Simulation summary

When MgTi2O5 (Cmcm) is measured, the band gap is 3.4 eV (pseudobrookite). We ran CAM-B3LYP on karrooite (MgTi2O5) in Cmcm (on the r2SCAN structure) and found that its theoretical band-gap energy is 7.6 eV. We ran DFT (LDA) on O8Te3Zn2 in C2/c and found that its ion-clamped dielectric constant is 4.66. Experimentally, HfN (Fm-3m) has a volume of 11.53 Å³/atom (diffraction). We ran BEEF-vdW on δ-HfN and found that its V/N is 12 Å³/atom. When VMoO5 in P4/n is calculated with r²SCAN0 (remark: in its own antiferromagnetic order), the net magnetization is 0.0 μB per atom.